ordered PtS$_{0.5}$Se$_{1.5}$ in P3m1, #156, P incorporated on the S sublattice (PS), 1/4 substitution; PBE+D3(BJ); cell parameter a: 3.721 angstrom; unit-cell parameter c: 9.492 angstrom; mean dopant-site bond length (CN = 3): 2.432 angstrom; atomic volume change ΔΩ/Ω$_{0}$: -0.637 %
NaCu$_{3}$TiSe$_{4}$ in P$\bar{4}$3m, #215, Mg incorporated on the Na sublattice (MgNa), 1/4 substitution; DFT-PBE; ΔE$_{sub}$: 1.22 eV
PtCdPb in P4/nmm, (100) surface, 9.5 Å film; SevenNet-l3i5 (machine-learned potential); surface energy σ: 0.45 J/m²
Nb6BiSb in Pm-3, Si substituting for Sb, 1 in 4; DFT-r2SCAN; ΔE$_{sub}$: 0.02 eV
WTiV2O8 in Pm; DFT-PBE; average DOS within approximately ±0.4 eV of the Fermi level: 0.361 states/eV per atom; spin polarization near the Fermi level: 68.73 %; maximum spin magnetic moment on a single atom: 1.703 μ_B
ordered In$_{0.75}$Ga$_{0.25}$Sb in P$\bar{4}$3m, #215; WC; longitudinal sound speed in the polycrystalline material: 3.641 km s⁻¹; polycrystalline transverse sound velocity: 1.967 km s⁻¹; Debye temperature derived from elastic moduli: 202.5 K
rock salt TiN, O incorporated on the N sublattice (ON), dopant: O, 12.5%; DFT-PBE; cell parameter a: 4.257 angstrom; mean dopant-site bond length (CN = 6): 2.217 angstrom; atomic volume change ΔΩ/Ω$_{0}$: 0.686 %
ordered Sn$_{0.5}$Ge$_{0.5}$HfO$_{3}$, Zr incorporated on the Hf sublattice (ZrHf) in a sheet, 1/6 substitution; optB88-vdW (remark: doubtful); IP: 5.99 eV
(100) Au$_{3}$CuSn$_{4}$ surface in C2/m, #12, film thickness 11.0 Å; DFT-PBE; average DOS within approximately ±0.2 eV of the Fermi level: 0.516 states/eV per atom
(100) Bi$_{2}$O$_{2}$Te surface in I4/mmm, #139, film thickness 5.9 Å; DFT (LDA); surface energy σ: 0.89 J/m²
ordered MoS$_{0.75}$SeTe$_{0.25}$ in Pm, #6, As incorporated on the Se sublattice (AsSe) (site 4 of 4), 1/8 substitution; PBE+D3(BJ); ΔE$_{sub}$: 1.36 eV
Hf$_{2}$CN in C2/m, #12, neutral Hf vacancy (VHf) (site 1 of 3), 24-atom supercell, elemental reference states; DFT-r2SCAN (remark: doubtful: it includes the strain energy of another functional's geometry); formation energy: 6.23 eV
TaSi2 in P3212; DFT-r2SCAN; average DOS within approximately ±0.4 eV of the Fermi level: 0.283 states/eV per atom
Hf$_{2}$TiN$_{3}$ in R32, #155; DFT-PBE; theoretical VBM–CBM gap: 0.00 eV
WSeTe in P6$_{3}$mc, #186, atomically thin sheet, thickness of 2 layers; HSE06@PBE; theoretical smallest valence-to-conduction band gap at the same k-point: 1.451 eV
NbReSi in P31m, #157; DFT-PBE; average DOS within approximately ±0.4 eV of the Fermi level: 0.586 states/eV per atom
fluorite-type CoSi$_{2}$, Cu incorporated on the Co sublattice (CuCo), 1/8 substitution; vdW-DF-cx (remark: doubtful: it includes the strain energy of another functional's geometry); ΔE$_{sub}$: 1.55 eV
alpha-SnS; DFT-PBE; cell volume per atom: 25.7 Å³ per atom; vs experiment: volume = 24.54 Å³/atom (diffraction)
ordered GaP$_{0.75}$As$_{0.25}$ in Amm2, #38; GFN1-xTB (tight binding); cell volume per atom: 22.8 Å³ per atom
(110) PtInGa surface in F$\bar{4}$3m, #216, film thickness 11.1 Å; WC; work function: 4.46 eV
corundum (Al$_{2}$O$_{3}$); HSE06@PBE; theoretical largest gap near E$_{F}$: 7.688 eV; theoretical E$_{gap}$ (HOMO-LUMO): 7.688 eV; vs experiment: band gap = 8.8 eV (α, 300 K)
Pb$_{2}$GeSi$_{3}$C$_{3}$Sn$_{3}$ in Cm, #8; DFT-r2SCAN; average distance from Ge to its 4 nearest neighbors: 2.659 angstrom; average distance from Pb to its 4 nearest neighbors: 2.827 angstrom
SnMoO5 in P21/m, sheet, 1 layer; rev-vdW-DF2; theoretical smallest valence-to-conduction band gap at the same k-point: 2.871 eV
(11$\bar{2}$0) ordered Sn$_{0.5}$Ge$_{0.25}$Si$_{0.25}$ surface in P3m1, #156, 6.3 Å layer with hydrogen surface passivation; DFT-r2SCAN; IP: 5.13 eV
ScAlO3 in R32; MACE-MPA-0 (machine-learned potential); cell volume per atom: 10.3 Å³ per atom; vs experiment: ScAlO3 (Pnma): volume = 9.30 Å³/atom (283 K, diffraction)
HfSSe in P3m1, #156, at a (0001) biaxial strain of +1%; PBE+D3(BJ); cell parameter a: 3.692 angstrom; unit-cell parameter c: 5.901 angstrom
Cs4HfZrI12 in R-3m, neutral I vacancy (next to 1 Hf), 36-atom cell; DFT-PBEsol; theoretical largest gap near E$_{F}$: 1.692 eV; theoretical E$_{gap}$ (HOMO-LUMO): 0.000 eV
Hf2ZrC3 in Immm; DFT-PBEsol; average distance from Hf to its 6 nearest neighbors: 2.309 angstrom
MgH$_{2}$WO$_{5}$ in P$\bar{1}$, #2; DFT-PBE (remark: doubtful); m$_{h}$* (harmonic average over directions): 7.157 m₀
stishovite (SiO2) in P42/mnm; DFT-PBEsol; cell volume per atom: 8.0 Å³ per atom; vs experiment: volume = 7.75 Å³/atom (diffraction)
alpha-GeSe in Pnma, sheet, 2 layers; DFT-HSE06; CBM depth below vacuum: 3.36 eV; vs experiment: GeSe (Pnma): electron affinity = 4.27 eV (ionisation energy less the band gap)
TaMoCo$_{4}$ in F$\bar{4}$3m, #216, Au incorporated on the Co sublattice (AuCo), 1/16 substitution; PET-OMat-S (machine-learned potential); ΔE$_{sub}$: 1.08 eV